Task: estimate the optB88-vdW result for Au$_{4}$AgSn$_{3}$ intermetallic [No. 25] (+1% strain applied along the [001] axis) (remark: doubtful: it relaxed to a cell whose proportions differ from the given one's by over 8%).
Answer: volume 23.4 Å³/atom

Q: What does HISS+SOC give for ScSbSe [No. 129] (+4.5% strain applied along the [001] axis)?
A: The volume is 24.8 Å³/atom.

Q: What does BLYP give for Al$_{5}$PAs$_{3}$Sb [No. 44]?
A: The volume is 25.2 Å³/atom.

Task: estimate the PBEsol result for Zn$_{3}$Ga$_{3}$Sb$_{2}$AsS$_{3}$ [No. 8].
Answer: volume 23.0 Å³/atom

Task: estimate the rVV10 result for AlCl2I [C2/m].
Answer: volume 33.0 Å³/atom

Task: estimate the HSE06 result for CrW$_{3}$Sb$_{8}$ (chromium tungsten antimonide) [No. 89] (remark: not the ground state; doubtful).
Answer: volume 21.2 Å³/atom

Task: estimate the r2SCAN result for Ba$_{3}$B$_{2}$Hf$_{3}$O$_{12}$ [No. 189].
Answer: volume 14.3 Å³/atom

Q: What does r²SCAN+rVV10 give for Ba$_{2}$FeAuN (barium iron gold nitride) [No. 123]?
A: The volume is 24.5 Å³/atom.

Task: estimate the r2SCAN result for Zr$_{2}$Pt$_{2}$SnSi (zirconium platinum tin silicide) [No. 160].
Answer: volume 20.3 Å³/atom

Q: What does HSE06+D3(BJ) give for Nb$_{3}$VSe$_{2}$ (niobium vanadium selenide) [No. 99]?
A: The volume is 16.6 Å³/atom.

Q: What does MACE-MPA-0+D3(BJ) (machine-learned potential) give for YBiO$_{2}$S [No. 156]?
A: The volume is 17.3 Å³/atom.

Task: estimate the rVV10 result for WV2S5Te [Cm].
Answer: volume 19.5 Å³/atom

Task: estimate the LDA result for La$_{2}$Cu intermetallic [No. 140] (remark: doubtful: it relaxed to a cell whose proportions differ from the given one's by over 8%).
Answer: volume 25.3 Å³/atom

Task: estimate the LDA result for lonsdaleite elemental silicon (-3% biaxial strain parallel to (10-10)).
Answer: volume 19.1 Å³/atom
In experiments on unstrained Si (Fd-3m), the volume is 20.02 Å³/atom (300 K, diffraction).

Q: What does r2SCAN give for tetragonal barium dioxide [No. 139] (-0.75% strain applied along the [110] axis)?
A: The volume is 16.5 Å³/atom.
In the lab, unstrained BaO2 (I4/mmm) shows a volume of 16.33 Å³/atom (diffraction).

Task: estimate the r2SCAN result for BaSrGe$_{2}$O$_{6}$ [No. 225].
Answer: volume 11.5 Å³/atom